Computed values

[DFT-PBE] Ti2CO2 (I-4m2), at 2 GPa: a = 3.276 Å, c-axis lattice parameter = 12.08 Å, density = 3.579 g/cm^3, mean distance to the closest neighbouring atom = 1.882 Å, smallest first-neighbour distance of oxygen = 1.842 Å, longest O–X distance (X = first-shell neighbor) = 1.842 Å
[SevenNet-l3i5 (machine-learned potential)] Y2GaAlN4 (P3m1): Hill-averaged shear modulus GH = 36.30 GPa, Hill-averaged Young's modulus = 99.68 GPa, elastic stiffness c11 = 186.2 GPa, elastic stiffness c12 = 85.50 GPa, elastic stiffness c13 = 106.3 GPa, elastic stiffness c33 = 216.5 GPa
[AM05] YHfRu2 (P4/mmm, tetragonal): ΔEf = -0.51 eV per atom
[MACE-MPA-0 (machine-learned potential)] RuNiAl2 (P4/mmm, tetragonal): compression modulus = 191 GPa
[MACE-MPA-0 (machine-learned potential)] strontium oxide (P63/mmc, hexagonal), started as wurtzite: ΔEf = -2.81 eV per atom; vs measured: SrO (NaCl type, Fm-3m): formation enthalpy -3.068 eV/atom (298 K)
[DFT (LDA)] wurtzite indium nitride (P63mc, hexagonal): average volume per atom = 15.0 A^3/atom; vs measured: volume 15.39 Å³/atom (diffraction)
[DFT-PBE] SnGe2TeS2Se3, nanosheet, on the lattice of SnPt2TeS2Se3 (remark: doubtful): vacuum work function = 5.68 eV
[DFT-PBEsol] K2OsCl4Br2 (Imm2, orthorhombic), at 0.5 GPa: longest Os–X distance (X = first-shell neighbor) = 2.461 Å, ΔV/V0 = -2.777 %
[GW (G0W0 from PBEsol)] SnO2 (P3221): calculated min. direct gap = 3.204 eV; vs measured: SnO2 (P42/mnm): band gap 3.5 eV (n-type electrode)
[optB88-vdW] HgPdSi2 (Cmcm, orthorhombic): ΔEf = 0.12 eV per atom
[DFT-PBE] NiAs-type manganese antimonide (P63/mmc, hexagonal), spins ferromagnetic: a = 4.085 Å, c-axis lattice parameter = 5.581 Å, density = 7.274 g/cm^3, mean distance to the closest neighbouring atom = 2.741 Å; vs measured: MnSb (NiAs type, P63/mmc): a = 4.12, c = 5.78 Å (composition may deviate from nominal); MnSb (hexagonal, P63/mmc): density 6.9 g/cm³ (298 K)
[MS2] TaPtSi (F-43m, cubic): average volume per atom = 17.5 A^3/atom
[RPBE] YInN2 (R-3m, rhombohedral): ΔEf = -0.55 eV per atom
[DFT-PBEsol] tetragonal zirconium oxysulfide (P4/nmm, tetragonal), +1.5% biaxial strain in the (001) plane: calculated min. direct gap = 0.806 eV
[DFT-PBE] CuAu-ordered Ga0.5Al0.5As, -1% biaxial strain in the (001) plane: hole effective mass mh* harmonically averaged over directions = 0.140 m_0, E_strain = 1.665 meV per atom, average in-plane stress (tensile positive) = -1.107 GPa
[DFT-PBEsol] ScVAlAs (Pm, monoclinic): a = 5.166 Å, lattice parameter b = 3.723 Å, c-axis lattice parameter = 6.779 Å, density = 5.038 g/cm^3, mean distance to the closest neighbouring atom = 2.562 Å, conventional unit-cell parameter β = 90.04 deg
[optB88-vdW] CdSnSi2O6 (C2/c, monoclinic) (remark: doubtful: it includes the strain energy of another functional's geometry): ΔEf = -2.25 eV per atom
[DFT-PBE] CsTiICl2 (P4/mmm, tetragonal), -1.5% uniaxial strain along [100]: net magnetic moment μ = 0.40 μ_B/atom
[DFT-PBE] TeMoO6 (P4mm, tetragonal): Hill-averaged shear modulus GH = 102.5 GPa, Hill-averaged Young's modulus = 253.2 GPa, elastic stiffness c11 = 321.2 GPa, elastic stiffness c12 = 179.9 GPa, elastic stiffness c13 = 34.68 GPa
[DFT-PBEsol] IrCo (R-3m): ħω_p,c = 7.502 eV, orientationally averaged ρλ figure of merit = 4.174 10⁻¹⁶ Ω m², ρλ figure of merit for basal-plane transport = 4.090 10⁻¹⁶ Ω m², ρλ along the c-axis = 4.353 10⁻¹⁶ Ω m²
[DFT-PBE] carbon dioxide (P3121, trigonal): ΔE relative to P41212 = 93.52 meV per atom
[PET-OMAD-S (machine-learned potential)] CdZn7S6Te2 (P3m1, trigonal), +1.5% biaxial strain in the (11-20) plane: E_strain = 3.464 meV per atom, average in-plane stress (tensile positive) = 1.673 GPa
[DFT-PBEsol] PbHgSe2 (R-3m), at 1 GPa: DOS within ~0.2 eV of EF = 0.224 states/eV per atom, average band velocity magnitude at EF = 5.136 10⁵ m/s
[DFT (LDA)] rhombohedral boron nitride: elastic stiffness c33 = 29.15 GPa, elastic stiffness c44 = 6.33 GPa
[r2SCAN+D4] monteponite (cadmium oxide): average volume per atom = 13.1 A^3/atom; vs measured: volume 12.95 Å³/atom (diffraction)
[DFT-PBE] GaAlP2 (P-4m2), +1% biaxial strain in the (001) plane: softest optical mode frequency at q = 0 (negative if unstable) = 95.51 cm-1
[DFT (LDA)] Ga2NAs (P3m1, trigonal), at 2 GPa: DOS within ~0.4 eV of EF = 0.286 states/eV per atom
[DFT-PBE] Mg2Cd3SeTe4 (Cm), -1.5% uniaxial strain along [010]: CBM effective mass = 0.11 m_0
[DFT-PBEsol] NaAuO (Cmme): CBM effective mass = 0.87 m_0
[DFT-PBE] rhombohedral silver bismuth selenide, +1.2% biaxial strain in the (11-20) plane: c-axis lattice parameter = 20.10 Å, density = 7.706 g/cm^3, mean distance to the closest neighbouring atom = 2.909 Å, smallest first-neighbour distance of bismuth = 2.989 Å, longest Bi–X distance (X = first-shell neighbor) = 3.000 Å, strain component in the direction normal to (11-20) = -1.138 %; vs measured: unstrained AgBiSe2 (P-3m1): density 7.95 g/cm³ (300 K, X-ray density); unstrained AgBiSe2 (R-3m): a = 4.165, c = 19.793 Å (diffraction)
[HSE06@PBE] gallium selenide, nanosheet, on the lattice of GaTe: calculated band gap Eg = 1.89 eV
[DFT-PBEsol] In2Ga3AlAs6 (P3m1, trigonal): density = 5.165 g/cm^3, mean distance to the closest neighbouring atom = 2.484 Å, a = 4.092 Å, c-axis lattice parameter = 20.30 Å, average As-site bond length (4 nearest neighbors) = 2.518 Å